NiGe in F-43m
functional: MACE-MPA-0 (machine-learned potential)
volume: 19.3 Å³/atom
measured: NiGe (Pnma): volume 13.40 Å³/atom (diffraction)